Computed values

r2SCAN gives hexagonal close-packed thulium a net magnetic moment of 1.2 μB/atom. When Tm (P63/mmc) is measured, the saturation moment per atom is 7.14 μB (extrapolated to 0 K). PBEsol gives VOS in Pmn2₁, No. 31 (at the lattice parameters of TaOS) a net magnetic moment of 0.3 μB/atom. rev-vdW-DF2 predicts that CrTi₂S₂Se₄ in P3m1, No. 156 has a net magnetic moment of 0.2 μB/atom. r2SCAN gives Eu3La3Ga2O10 in Fmm2 a net magnetic moment of 1.2 μB/atom. r2SCAN+rVV10 predicts that MnSrF₄ in I4/mcm, No. 140 (at the lattice parameters of CaMnF₄) has a net magnetic moment of 0.8 μB/atom. r2SCAN+rVV10 gives a sheet of CuBr2 (remark: doubtful: it relaxed to a cell whose proportions differ from the given one's by over 8%) a net magnetic moment of 0.3 μB/atom. PBE+U gives Co₄Na₃KF₁₂ in Pm, No. 6 a net magnetic moment of 0.0 μB/atom. vdW-DF-C09 gives MnK₆O₄ in P6₃mc, No. 186 (ferromagnetic (0001) planes stacked antiferromagnetically) a net magnetic moment of 0.0 μB/atom. r2SCAN gives Cr₄FeMgO₈ in Imm2, No. 44 (-1.5% strain applied along the [100] axis) a net magnetic moment of 0.3 μB/atom. WC predicts that Ni6GaAl in P4/mmm (at 4.5 GPa) has a net magnetic moment of 0.2 μB/atom. r2SCAN predicts that NiCoFe in P3m1, No. 156 (-3% strain applied along the [0001] axis) has a net magnetic moment of 1.7 μB/atom. Experimentally, unstrained Fe0.3333Co0.3333Ni0.3333 (alloy, Fm-3m) has a saturation moment per atom of 1.7 μB (5 K, SQUID magnetometry). LDA gives cobalt aluminide (CoAl) in Pm-3m, No. 221 (at the lattice parameters of RuAl) a net magnetic moment of 0.0 μB/atom. PBE+U gives Ta₂CrRbO₇ in Pmc2₁, No. 26 a net magnetic moment of 0.3 μB/atom. WC gives VZrSr₂O₆ in P4/mmm, No. 123 (+4.5% (001) biaxial strain, out-of-plane dimension fixed) a net magnetic moment of 0.1 μB/atom. PBE gives VRb₂PAs in Immm, No. 71 (at 1.5 GPa) a net magnetic moment of 0.4 μB/atom. PBE gives MnNbBaAs₂ in I-4m2, No. 119 a net magnetic moment of 0.4 μB/atom. LDA predicts that TaRuPb₂O₆ in P4/mmm, No. 123 (uniaxial ε_[001] = +2%, ε_⊥ = 0) has a net magnetic moment of 0.1 μB/atom. LAK gives Bi2FeAlO6 in C2/m (remark: doubtful) a net magnetic moment of 0.3 μB/atom. r2SCAN gives Mn2AgAl in P4/mmm (spins alternating (110) planes) a net magnetic moment of 0.0 μB/atom. RPBE predicts that Mo₂CrTi₃N₆ in P-6, No. 174 has a net magnetic moment of 0.0 μB/atom. PBE gives V₈YLaB₂ in P6/mmm, No. 191 a net magnetic moment of 0.0 μB/atom. r2SCAN+rVV10 predicts that VGe2Bi in R3m has a net magnetic moment of 0.4 μB/atom. r2SCAN+rVV10 predicts that TmLi2In in Fm-3m has a net magnetic moment of 0.4 μB/atom. RPBE predicts that AlMn₃C in Pm-3m, No. 221 (at 5 GPa) has a net magnetic moment of 0.8 μB/atom. When AlMn3C (Pm-3m) at ambient pressure is measured, the saturation moment per atom is 0.756 μB. r2SCAN gives NaBe3NiF9 in P-6c2 a net magnetic moment of 0.1 μB/atom. HSE06 predicts that HfTiV2O8 in Imm2 (+1.6% biaxial strain in the (001) plane) has a net magnetic moment of 0.2 μB/atom. PBE predicts that FeMnPtNi in Pmmm (+2% biaxial strain in the (001) plane) has a net magnetic moment of 0.0 μB/atom. PBE+U gives Al₂CuGd in R-3m, No. 166 a net magnetic moment of 1.9 μB/atom. PBE+D3(BJ) predicts that VWS₃Te in P3m1, No. 156 has a net magnetic moment of 0.1 μB/atom. PBE gives Nb7Mn6C8 in P6/m a net magnetic moment of 0.3 μB/atom. r2SCAN predicts that SrFe5O8 in P4/m has a net magnetic moment of 0.0 μB/atom. rev-vdW-DF2 predicts that RuNi₂Co₃ in P-3m1, No. 164 has a net magnetic moment of 0.9 μB/atom.